Computed values

- ordered Si0.5Ge0.5 (Iba2), arsenic-on-germanium substitution (As_Ge), site fraction 1/16: PBE density of states within about 0.4 eV of the Fermi energy 0.209 states/eV per atom
- 2H-SiC (P63mc), neutral C vacancy, 36-atom cell, C-rich: PET-MAD-S 1.6 (machine-learned potential) E_f 4.6 eV
- Ga3PAsSb (P3m1), (11-20) face, 8.1 Å thick film: PBE conduction band minimum below the vacuum level 3.8 eV
- Hg2Mg3ZnSe6 (P1): RPBE ΔEf -0.9 eV/atom
- ScZnAlO4 (R3m): PBE mean clamped-ion dielectric constant 4.158, long-wavelength refractive index n∞ averaged over polarisation directions 2.039, extraordinary minus ordinary refractive index -0.010
- CuAu-type NaBi, cadmium-on-bismuth substitution (Cd_Bi), site fraction 1/16: PBEsol (remark: doubtful) substitution energy 0.5 eV
- Cr2In (I4/mmm), (110) face, 10.6 Å thick film: r²SCAN work function Φ 4.7 eV
- 1T-platinum(IV) selenide, 2D form, 5-layer: PBE+D3(BJ) work function Φ 4.7 eV
- NiPtSi (P-62m): PBEsol ΔEf -0.6 eV/atom
- Fe3CoPtNi (P3m1), neutral nickel vacancy (V_Ni), 36-atom supercell, elemental reference states: r²SCAN+rVV10 (remark: doubtful: it includes the strain energy of another functional's geometry) E_f 1.0 eV
- NbWS4 (P-6m2), antimony-on-tungsten substitution (Sb_W), site fraction 1/4: PBE (remark: doubtful) density of states within about 0.4 eV of the Fermi energy 0.472 states/eV per atom
- Ga2NP (P3m1), tellurium-on-phosphorus substitution (Te_P), site fraction 1/9: r²SCAN substitution energy 1.8 eV
- Li2PdAl (F-43m), zinc-on-aluminum substitution (Zn_Al), site fraction 1/8: BLYP (remark: doubtful: it includes the strain energy of another functional's geometry) substitution energy 0.3 eV
- GeSSe (P3m1): RPBE+D3 bulk modulus 36 GPa
- yttrium(III) fluoride (Pm-3m): PBE atomic volume 21 A^3/atom [expt.: YF3 (Pnma): volume = 11.96 Å³/atom (diffraction)]
- YSc2InN4 (I-4m2): PBE c13 109.5 GPa, c33 312.2 GPa, c44 131.1 GPa